First-principles data

At the DFT (r2SCAN) level, hexagonal lithium chloride (P63mc) (remark: without LO-TO splitting) shows a highest-frequency Γ mode without LO–TO splitting of 375 cm-1. Experiment gives LiCl (Fm-3m) a highest zone-centre phonon of 201 cm⁻¹ (film, far-infrared transmission).

At the DFT (r2SCAN) level, monoclinic sodium tetrafluoroberyllate (P21/c) (remark: without LO-TO splitting) shows a highest-frequency Γ mode without LO–TO splitting of 917 cm-1.